1. copper chromium disulfide (space group R3m), neutral Cr vacancy defect, 28-atom simulation cell, +3% equibiaxial strain parallel to (0001): r2SCAN (remark: doubtful: the moment doesn't fit the electron count, so bands are partly filled on this k-mesh) theoretical largest eigenvalue gap in the neighborhood of the Fermi level 0.519 eV, theoretical HOMO-LUMO energy gap ΔE$_{HL}$ 0.000 eV [experiment: CuCrS2 (R3m): band gap = 0.83 eV (nanostructure, UV-vis-NIR absorption)]